Computed values

| Compound | Space group | Case | Method | Volume per atom [Å³ per atom] | expt. |
|---|---|---|---|---|---|
| CS₂ | #62 | - | SevenNet-0+D3(BJ) (machine-learned potential) | 28.6 | - |
| ScIrCoB₂ | #119 | - | DFT (PBEsol) | 11.0 | - |
| Y3GaO6 | Cmc21 | - | PET-MAD-S 1.6 (machine-learned potential) | 13.3 | - |
| HfN | #194 | uniaxial strain ε = -0.75% along [0001] | DFT (r2SCAN) | 11.6 | unstrained HfN (Fm-3m): volume = 11.53 Å³/atom (diffraction) |
| PbCdSTe | #160 | (0001) biaxial strain, ε = +3% | MACE-MPA-0 (machine-learned potential) | 28.7 | - |
| LaYScAlO6 | R3 | - | DFT (PBEsol) | 12.3 | - |
| C₇H₇IN₂O | #2 | at a pressure of 2 GPa | r2SCAN+D3(BJ) | 10.0 | - |
| Nb₄P₅ | #87 | - | GAM | 15.9 | - |